According to MACE-MPA-0 (machine-learned potential), tungsten molybdenum nitride (W$_2$MoN$_3$) in Amm2 (remark: without LO-TO splitting) has a highest-frequency Γ mode without LO–TO splitting of 584 cm⁻¹.

At the r2SCAN level, Sn$_2$CSi in P2$_1$/m (remark: without LO-TO splitting) shows a highest-frequency Γ mode without LO–TO splitting of 710 cm⁻¹.

According to PBE, potassium lithium gold oxide (KLi$_2$AuO$_2$) in I4mm (remark: without LO-TO splitting) has a highest-frequency Γ mode without LO–TO splitting of 579 cm⁻¹.

At the PET-OMat-S (machine-learned potential) level, AgCrS2 in R3m (remark: without LO-TO splitting) shows a highest-frequency Γ mode without LO–TO splitting of 365 cm⁻¹.

At the r2SCAN level, rock-salt SnSb in Fm-3m (-0.5% uniaxial strain along [001]) (remark: without LO-TO splitting) shows a highest-frequency Γ mode without LO–TO splitting of 81 cm⁻¹.

At the PET-MAD-S 1.6 (machine-learned potential) level, CuBi in P63/mmc (+3.6% uniaxial strain along [1-100]) (remark: without LO-TO splitting) shows a highest-frequency Γ mode without LO–TO splitting of 187 cm⁻¹.

According to LDA, GeSSe in P2$_1$/m (remark: without LO-TO splitting) has a highest-frequency Γ mode without LO–TO splitting of 351 cm⁻¹.

According to LDA, alpha-Zr in P6$_3$/mmc ((0001) in-plane biaxial strain of -3.6%) (remark: without LO-TO splitting) has a highest-frequency Γ mode without LO–TO splitting of 183 cm⁻¹.

According to PET-OMAD-S (machine-learned potential), intermetallic TiTaAl$_6$ in C2/m (remark: without LO-TO splitting) has a highest-frequency Γ mode without LO–TO splitting of 341 cm⁻¹.

According to PBEsol, BiPS4 in I-4 (on the lattice of InPS4) (remark: without LO-TO splitting) has a highest-frequency Γ mode without LO–TO splitting of 539 cm⁻¹.

At the PBE level, Na$_5$CoSO$_2$ in P4/mmm ((001) in-plane biaxial strain of -0.5%) (remark: without LO-TO splitting) shows a highest-frequency Γ mode without LO–TO splitting of 728 cm⁻¹.

At the MACE-MPA-0 (machine-learned potential) level, ordered Hf$_{0.5}$Zr$_{0.5}$O$_2$ in P-4m2 ((001) in-plane biaxial strain of -0.5%) (remark: without LO-TO splitting) shows a highest-frequency Γ mode without LO–TO splitting of 640 cm⁻¹.

According to PBEsol, a sheet of NbSe2 (remark: without LO-TO splitting) has a highest-frequency Γ mode without LO–TO splitting of 295 cm⁻¹.

At the PBE level, tantalum nickel silicide (TaNiSi) in F-43m (remark: without LO-TO splitting) shows a highest-frequency Γ mode without LO–TO splitting of 297 cm⁻¹.

At the GFN1-xTB (tight binding) level, Ti4AlN3 in P63/mmc (+2% biaxial strain in the (0001) plane, other dimensions held) (remark: without LO-TO splitting) shows a highest-frequency Γ mode without LO–TO splitting of 456 cm⁻¹. Experiment gives unstrained Ti4AlN3 (P63/mmc) a highest zone-centre phonon of 592 cm⁻¹ (300 K, Raman scattering).

According to rigid-ion Morse (force field), ordered MgSn$_{0.5}$Si$_{0.5}$O$_3$ in R3 (remark: without LO-TO splitting) has a highest-frequency Γ mode without LO–TO splitting of 830 cm⁻¹.

According to PBE, GaAlBAs3 in P3m1 (-0.8% biaxial strain in the (0001) plane) (remark: without LO-TO splitting) has a highest-frequency Γ mode without LO–TO splitting of 614 cm⁻¹.

According to r2SCAN, ordered Sc$_{0.5}$In$_{0.5}$N in R-3m (P = 6 GPa) (remark: without LO-TO splitting) has a highest-frequency Γ mode without LO–TO splitting of 622 cm⁻¹.

According to r2SCAN, rock-salt TiN in Fm-3m (-1.5% uniaxial strain along [001]) (remark: without LO-TO splitting) has a highest-frequency Γ mode without LO–TO splitting of 566 cm⁻¹.

According to PBEsol, copper tantalum selenide (Cu$_3$TaSe$_4$) in P-43m (remark: without LO-TO splitting) has a highest-frequency Γ mode without LO–TO splitting of 279 cm⁻¹.

At the PET-OMat-S (machine-learned potential) level, ruthenium nickel silicide (RuNiSi$_4$) in R-3m (remark: without LO-TO splitting) shows a highest-frequency Γ mode without LO–TO splitting of 344 cm⁻¹.

At the PET-OMAD-S (machine-learned potential) level, FeSeS in Pmn2$_1$ ((100) in-plane biaxial strain of -1.2%) (remark: without LO-TO splitting) shows a highest-frequency Γ mode without LO–TO splitting of 417 cm⁻¹.

According to LDA, ordered In$_{0.5}$Al$_{0.5}$As$_{0.5}$Sb$_{0.5}$ in R3m (in the GaAlAsSb lattice) (remark: without LO-TO splitting) has a highest-frequency Γ mode without LO–TO splitting of 395 cm⁻¹.

According to PET-MAD-S 1.6 (machine-learned potential), ordered Hf$_{0.25}$Zr$_{0.75}$Si$_{0.5}$Ge$_{0.5}$ in Pm (remark: without LO-TO splitting) has a highest-frequency Γ mode without LO–TO splitting of 335 cm⁻¹.